With LDA, we obtain for InGaPSb (space group P3m1) a density of states within about 0.4 eV of the Fermi level of 0.181 states/eV per atom. Calculations on fcc Ni with GGA-PBE yield a density of states within about 0.4 eV of the Fermi level of 1.562 states/eV per atom, a spin polarisation near the Fermi level of -66.83 %, a largest spin moment on one atom of 0.628 μB, a Drude plasma energy (mean over directions) of 6.973 eV and a resistivity times mean free path, ρλ (mean over directions) of 4.159 10⁻¹⁶ Ω m². When Ni (Fm-3m) is measured, the ordered moment is 0.62 μB (for Ni, neutron scattering) and the plasma energy is 4.9 eV. When Ni (Fm-3m) is measured, the product of resistivity and mean free path is 18.3 10⁻¹⁶ Ω m² (film, 295 K, by Fuchs' model, Fuchs-Sondheimer fit of resistivity against thickness). Calculations on WTiSeS (space group P3m1) with GGA-PBEsol yield a density of states within about 0.4 eV of the Fermi level of 0.671 states/eV per atom. With SCAN, we obtain for Be8Cu2MgCd (space group P-4m2) (1 + 1 superlattice) (remark: doubtful) a density of states within about 0.4 eV of the Fermi level of 0.179 states/eV per atom. With PW91, we obtain for InGaPBi (space group P3m1) a density of states within about 0.4 eV of the Fermi level of 0.311 states/eV per atom. Calculations on WHfN2 (space group P-3m1) with GGA-PBE yield a density of states within about 0.4 eV of the Fermi level of 0.280 states/eV per atom. Calculations on PtPdSi2 (space group P21/m) (superlattice period 1 + 1) with r²SCAN yield a density of states within about 0.4 eV of the Fermi level of 0.230 states/eV per atom. Calculations on CuRu2 (space group P-3m1) with revPBE yield a density of states within about 0.4 eV of the Fermi level of 1.036 states/eV per atom. With GGA-PBEsol, we obtain for TiHfSi2 (space group Pmc21) (superlattice period 1 + 1) a density of states within about 0.4 eV of the Fermi level of 0.352 states/eV per atom. Calculations on NiPtCoMn (space group P4mm) with GGA-PBE yield a density of states within about 0.4 eV of the Fermi level of 1.163 states/eV per atom, a spin polarisation near the Fermi level of -38.10 % and a largest spin moment on one atom of 3.253 μB. Calculations on Al2In4PNSb4 (space group P-4m2) (superlattice period 1 + 1) with PBE+SOC yield a density of states within about 0.4 eV of the Fermi level of 0.141 states/eV per atom. With r²SCAN, we obtain for Ta2NbVC4 (space group P-6m2) (1 + 1 superlattice) a density of states within about 0.4 eV of the Fermi level of 0.453 states/eV per atom, a spin polarisation near the Fermi level of 6.74 % and a largest spin moment on one atom of 0.993 μB. With PW91, we obtain for W3Nb (space group R-3m) a density of states within about 0.4 eV of the Fermi level of 0.427 states/eV per atom. With vdW-DF-cx, we obtain for Au2InLiB4C4 (space group P-3m1) (superlattice period 1 + 1) a density of states within about 0.4 eV of the Fermi level of 0.300 states/eV per atom. With optB88-vdW, we obtain for In2NSb (space group P-4m2) a density of states within about 0.4 eV of the Fermi level of 0.471 states/eV per atom. Calculations on BiSrBa3Sb (space group Imm2) (superlattice period 1 + 1) with GGA-PBEsol yield a density of states within about 0.4 eV of the Fermi level of 0.531 states/eV per atom.